Mn2CoSn (F-43m): theory against experiment

Net moment: calculated: HSE03 2.274 μB/atom; PBEsol+SOC 1.935 μB/atom; r²SCAN+rVV10 2.243 μB/atom; r2SCAN 2.075 μB/atom; HSE06 2.255 μB/atom; PBEsol 1.807 μB/atom; WC 1.904 μB/atom; PBE 1.867 μB/atom; optB88-vdW 1.853 μB/atom; LDA 0.752 μB/atom; SCAN 2.256 μB/atom; LAK 2.25 μB/atom; TM 1.882 μB/atom; revTPSS 2.074 μB/atom | measured: 0.745 μB (saturation moment per atom, polycrystal, 5 K, SQUID)
Lattice constant a: calculated: r2SCAN 6.204 Å; PBE 6.129 Å | measured: 6.059 Å (polycrystal, powder XRD)